RbLiWO4 (I-4) (-3.6% uniaxial strain along [001]) was studied in LDA (remark: without LO-TO splitting), where its highest zone-center phonon equals 958 cm⁻¹. B4 Ta3 Zr1 (Pmm2, orthorhombic) was studied in PET-OMat-S (machine-learned potential), where its volume equals 12 Å³ per atom. Ti2V2N3 (C2/m) was studied in MACE-MPA-0 (machine-learned potential) (remark: without LO-TO splitting), where its highest zone-center phonon equals 534 cm⁻¹. Within HISS+SOC, Mg1 Se2 Sn1 (P6_3mc, hexagonal) is found to have a calculated smallest direct gap of 2.199 eV. α-gallium nitride was studied in PBEsol, where its highest zone-centre vibration of the computed cell equals 677.9 cm⁻¹. Within MACE-MPA-0 (machine-learned potential), Ir1 Mn1 Ni1 V1 (Pmmm, orthorhombic) (-2% [100] uniaxial strain) (remark: without LO-TO splitting) is found to have a highest zone-center phonon of 258 cm⁻¹. Within PBEsol, Ba3 S6 Ti2 (I4/mmm, tetragonal) (ε_biax = +0.5% in the (001) plane) is found to have a magnetic moment of 0.0 μB per atom. Experiment gives unstrained FeSi2 (P4/mmm) a volume of 12.47 Å³/atom (diffraction). Within r2SCAN, CaF2-type iron disilicide (ε_biax = +1.2% in the (001) plane) is found to have a volume of 13 Å³ per atom. Measurements on unstrained CaWO4 (I41/a) find a volume of 13.03 Å³/atom (diffraction). calcium tungstate (CaWO4) (P2/c, monoclinic) (ε_biax = -0.8% in the (100) plane) was studied in vdW-DF-cx, where its volume equals 12 Å³ per atom. Within PET-OMAD-S (machine-learned potential), Sc2 Se1 Te1 (P-6m2, hexagonal) (+3% [0001] uniaxial strain) is found to have an energy relative to the unstrained cell of 3.953 meV/atom and a uniaxial stress, positive in tension of 1.832 GPa. Ag1 Mg1 Sr1 Zn1 (R3m, rhombohedral) was studied in AM05, where its formation energy equals -0.2 eV per atom. Within BLYP, NiSnO2 (P63/mmc) (remark: not the ground state) is found to have a magnetic moment of 0.4 μB per atom. Br1 F3 Pd1 Rb1 Tl1 (Pm, monoclinic) (ε_biax = -1% in the (001) plane) was studied in PBEsol, where its static dielectric constant equals 11. Within PBEsol, FeB-type HfSi (Pnma) (at 2.5 GPa) is found to have a density of states within about 0.2 eV of the Fermi level of 0.219 states/eV per atom. Within r2SCAN, B1 Nb1 O4 (F-43m, cubic) (ε_biax = +1% in the (001) plane) is found to have a lowest optical phonon at the zone centre (negative if imaginary) of 29.48 cm⁻¹, a mean electronic relative permittivity of 2.699, a long-wavelength refractive index (mean over directions) of 1.643 and a birefringence (extraordinary less ordinary index) of -0.017. Au3 Bi2 Sn1 (Fmmm, orthorhombic) was studied in r²SCAN+SOC, where its density of states within about 0.4 eV of the Fermi level equals 0.448 states/eV per atom. Within MACE-MPA-0 (machine-learned potential), Cu1 K4 O2 S1 Tl1 (P4/mmm, tetragonal) is found to have an elastic constant C44 of 4.20 GPa, a Poisson's ratio (Hill average) of 0.348, a longitudinal speed of sound in a polycrystal of 3.267 km/s, a transverse speed of sound in a polycrystal of 1.577 km/s and an elastic Debye temperature of 174.2 K. Within PBEsol, B2 Ca1 O3 S3 Zr1 (P1, triclinic) (remark: without LO-TO splitting) is found to have a highest zone-center phonon of 1246 cm⁻¹. Within r2SCAN, SrAs3 (C2/m) is found to have a volume of 26 Å³ per atom. CdAt2 (R-3m) was studied in HSE06+D3, where its volume equals 40 Å³ per atom. ScRhNi2 (P4/mmm) was studied in PBEsol+SOC, where its magnetic moment equals 0.2 μB per atom. Measurements on unstrained NaCdPO4 (Pna21) find a volume of 12.71 Å³/atom (diffraction). Within LDA, sodium cadmium phosphate (NaCdPO4) (I-4, tetragonal) (ε_biax = -1.5% in the (100) plane) is found to have a volume of 14 Å³ per atom. Within MACE-MPA-0 (machine-learned potential), FeAl3 (P42/mnm) (on the lattice of FeIn3) is found to have a lowest optical phonon at the zone centre (negative if imaginary) of 47.16 cm⁻¹. Ni2 W1 (Immm, orthorhombic) (ε_biax = -2% in the (001) plane) was studied in SevenNet-0 (machine-learned potential) (remark: without LO-TO splitting), where its highest zone-center phonon equals 221 cm⁻¹.